Simulation summary

crystal	space group	system	functional	remark	result	observed
C2H6N10S2	P-1	at 3 GPa	PET-OMat-S+D3(BJ) (machine-learned potential)	-	lowest optical phonon at the zone centre (negative if imaginary) 115.1 cm⁻¹	-
SrAu2Zn2	P4/nmm	-	DFT (r2SCAN)	-	elastic constant C11 101.3 GPa; elastic constant C12 48.86 GPa; elastic constant C13 71.98 GPa; elastic constant C33 84.05 GPa; elastic constant C44 20.87 GPa	-
SrCuCl4	I4/mcm	-	DFT (LDA)	doubtful: it includes the strain energy of another functional's geometry	energy of formation -1.7 eV/atom	-
CoCuSn3	P6_3mc	-	DFT (r2SCAN)	-	density of states within about 0.2 eV of the Fermi level 0.370 states/eV per atom	-
Ba2ScFeO6	P4/mmm	spins up-up-down	DFT-PBEsol	-	mean distance to the nearest neighbour 2.088 Å	-
Ca5Ga2As4	Cmce	-	hybrid DFT (HSE06)	doubtful: it includes the strain energy of another functional's geometry	energy of formation -0.9 eV/atom	-
GeBiSbTe4	-	ultrathin sheet	HSEsol	-	computed smallest direct gap 0.745 eV	-
NbNiSi3	Cmmm	-	DFT-PBEsol	-	energy of formation -0.4 eV/atom	-
Ti4CoNi3	Cm	Cm order with 50% unlike pairs	r2SCAN+rVV10	-	density of states within about 0.4 eV of the Fermi level 0.733 states/eV per atom	-
Li2HgSiSSe3	Cm	-	PBE0	-	computed smallest direct gap 3.110 eV	-
CoNiAs	Pnma	-	TPSS	-	density of states within about 0.4 eV of the Fermi level 0.630 states/eV per atom	-
In3GaAs4	I4/mmm	-0.8% biaxial strain in the (001) plane	DFT (r2SCAN)	-	lattice constant a 5.572 Å; lattice constant c 11.24 Å; density 6.797 g/cm³; mean distance to the nearest neighbour 2.738 Å; shortest distance from Ga to its first shell of neighbours 2.654 Å; longest distance from Ga to its first shell of neighbours 2.786 Å	-
neptunium(III) chloride	P6_3/m	+0.5% uniaxial strain along [0001]	MS0	-	largest spin moment on one atom 3.972 μB; energy relative to the unstrained cell 0.083 meV/atom; uniaxial stress, positive in tension 0.209 GPa	-
MgSc2Ni	P4/mmm	-	MACE-MPA-0 (machine-learned potential)	-	shear modulus (Hill average) 29.81 GPa; Young's modulus (Hill average) 76.70 GPa; elastic constant C11 112.1 GPa; elastic constant C12 33.68 GPa; elastic constant C13 47.88 GPa; elastic constant C33 66.49 GPa	-
La2NiSnO6	P4/mmm	at 1.5 GPa	MACE-MPA-0 (machine-learned potential)	-	volume 13 Å³/atom	-
Hf2Ir3Ni3	Pmmm	+1.5% biaxial strain in the (010) plane, other dimensions held	DFT (r2SCAN)	-	mean distance to the nearest neighbour 2.719 Å; shortest distance from Ir to its first shell of neighbours 2.707 Å; longest distance from Ir to its first shell of neighbours 2.757 Å	-
RuPd4PtSi3	Amm2	-	optB86b-vdW	doubtful: it includes the strain energy of another functional's geometry	energy of formation -0.6 eV/atom	-
Ta6W5Ru	Immm	-	MACE-MPA-0 (machine-learned potential)	-	bulk modulus 309 GPa	-
V2RuNi2Si4	P3m1	-	DFT-PBEsol	-	energy of formation -0.2 eV/atom	-
TaNb2W4Ru	R-3m	-	DFT (r2SCAN)	-	density 15.30 g/cm³; mean distance to the nearest neighbour 2.686 Å; lattice constant a 4.535 Å; lattice constant c 22.00 Å; mean distance from the Ru site to its 8 nearest neighbours 2.747 Å	-
AgGaTe2	I-42d	+1% biaxial strain in the (001) plane	DFT (r2SCAN)	-	volume 31 Å³/atom	unstrained AgGaTe2 (I-42d): volume 29.51 Å³/atom (diffraction)
Li2MgBr4	Cmmm	+1.6% uniaxial strain along [010]	hybrid DFT (HSE06)	-	lattice constant a 7.780 Å; lattice constant b 11.22 Å; lattice constant c 3.848 Å; density 3.538 g/cm³; mean distance to the nearest neighbour 2.690 Å; shortest distance from Br to its first shell of neighbours 2.667 Å	Li2MgBr4 (Cmmm): a = 7.779, b = 11.043, c = 3.865 Å (318 K, neutron powder diffraction, on the paper's own axes)
NbS2	P63/mmc	started as P63/mmc	GFN1-xTB (tight binding)	doubtful: it relaxed to a cell whose proportions differ from the given one's by over 8%	density of states within about 0.4 eV of the Fermi level 0.919 states/eV per atom; elastic constant C11 102.7 GPa; elastic constant C12 60.00 GPa; elastic constant C13 45.43 GPa; elastic constant C33 199.9 GPa; elastic constant C44 -5.92 GPa	-
Cd2Zn3Se3Te2	R3m	-	DFT (r2SCAN)	-	volume 27 Å³/atom	-
Ru7Si2O12	C2/c	on the lattice of Fe7Si2O12	DFT (r2SCAN)	-	net moment 0.2 μB/atom	-
Cu5Al6	Immm	on the lattice of Pt5Al6	hybrid DFT (HSE06)	-	computed band gap 0.0 eV	-
In2CS	I-42d	+4.5% uniaxial strain along [110], other dimensions held	GLLB-SC	-	hole mass (harmonic mean over directions) 0.191 m_e	-
alpha-ruthenocene (C10H10Ru)	-	+3% shear strain between [100] and [001]	HSE06+D3	-	computed smallest direct gap 5.174 eV; energy relative to the unstrained cell 0.210 meV/atom; shear stress 0.185 GPa	-
Mg2LaInSi	I4mm	-	optB86b-vdW	-	density of states within about 0.2 eV of the Fermi level 0.597 states/eV per atom	-
Rb2NbBr2I4	I4/mmm	-	hybrid DFT (HSE06)	doubtful: it includes the strain energy of another functional's geometry	energy of formation -1.2 eV/atom	-
Cd5Hg2STe6	Cm	-1.2% biaxial strain in the (001) plane	PET-MAD-S 1.6+D3(BJ) (machine-learned potential)	-	energy relative to the unstrained cell 1.381 meV/atom; mean in-plane stress, positive in tension -0.566 GPa	-
Na2SiMoN4	I-4	+1.5% biaxial strain in the (001) plane	vdW-DF-C09	-	hole mass (harmonic mean over directions) 1.564 m_e; energy relative to the unstrained cell 2.028 meV/atom; mean in-plane stress, positive in tension 1.595 GPa	-